Q: What does GGA-PBEsol give for Se₂SnTa (P6̄m2)?
A: The elastic constant C13 is 27.10 GPa, the elastic constant C33 is 172.9 GPa, the elastic constant C44 is 5.35 GPa and the VRH Poisson's ratio is 0.345.

Experimentally, MgO2 (Pa-3) has an optical gap of 4.41 eV (nanostructure, UV-Vis absorption).
Q: What does HSE give for rhenium replacing magnesium in MgO₂ (Pa3̄) (substituted fraction x = 1/8) (remark: doubtful: the cells may be in different spin or electronic states, so their differences needn't come from the stated change)?
A: The calculated largest energy gap near the Fermi level is 1.300 eV.